Calculated properties

C15 NaPt2 (Fd-3m), (111) surface, another cut by GGA-PBE -> specific surface energy 1.12 J m-2
(As, Cl)-codoped ZnTe (10^20.6 and 10^20.5 cm⁻³, respectively) grown at 1000 °C and an anion share of 0.25 by VASP (PBEsol) -> log₁₀(p/cm⁻³) 19.91, log10 of the solid solubility limit in atoms/cm³ 20.75, dopant supersaturation 0.382 eV
CsSiN2H (#15) by r²SCAN -> computed direct band gap 2.61 eV
CsTc2P2 (#139) by GGA-PBE -> computed band gap Eg 0.00 eV
A-type CoSi2/Si (Cu first, doping 3 × 10²⁰ cm⁻³) by GGA-PBEsol -> work of separation W_sep 2.55 J m-2
BeMoO4 (#152) by DD-r2SCANH with spin-orbit coupling -> excess of the smallest direct bandgap over the fundamental bandgap at the DD-r2SCANH level 0.00 eV
CuI with 10^15.1 lithium dopant atoms per cubic centimetre, synthesized at 200 °C with the anion share set to 1 by HSE (33% exact exchange) defect energies in mass action -> log₁₀(p/cm⁻³) 20.66, log10 of the solid solubility limit in atoms/cm³ 20.28, dopant supersaturation -0.487 eV
Sc3ZnO (Pm-3m) by r²SCAN -> energy relative to the most stable decomposition products -53 meV/atom, density of states at the Fermi level 0.42 per eV per atom
Rb2Pt3Tl5 (#166) by r²SCAN -> cell volume per atom 29.2 A^3/atom
TiAu2 (#139) by GGA-PBE -> highest magnetic moment on any atom 0.46 Bohr magnetons, spontaneous magnetization 0.00 T, magnitude of the spin polarization at the Fermi level 0.0 %, magnetic energy difference ΔE = E_other − EFM (lowest-energy other order) -9 meV per magnetic atom
La2OsSiAs (#12) by r²SCAN -> computed band gap Eg 0.00 eV
BiAsO4(100) surface (#141) by r2SCAN+D4 -> specific surface energy 0.54 J m-2
CaAuPb (#62) by r²SCAN -> cell volume per atom 25.3 A^3/atom
aluminum-doped 4H-SiC with a doping concentration of 10^18.3 cm⁻³, grown at 1350 °C, an anion share of 0.6 and a hydrogen pressure of 10^−1 bar by HSE06 with charged-cell correction (remark: hydrogen from H2 or its compound with the anion, whichever gives it the lower chemical potential) -> acceptor energy level 0.213 eV
LuCuS2 (#156) by r²SCAN -> cell volume per atom 19.4 A^3/atom [observed: LuCuS2 (Pnma): volume = 20.06 Å³/atom (diffraction)]
CuAcO2 (Pnma) by r2SCAN+rVV10 -> formation enthalpy -2.48 eV/atom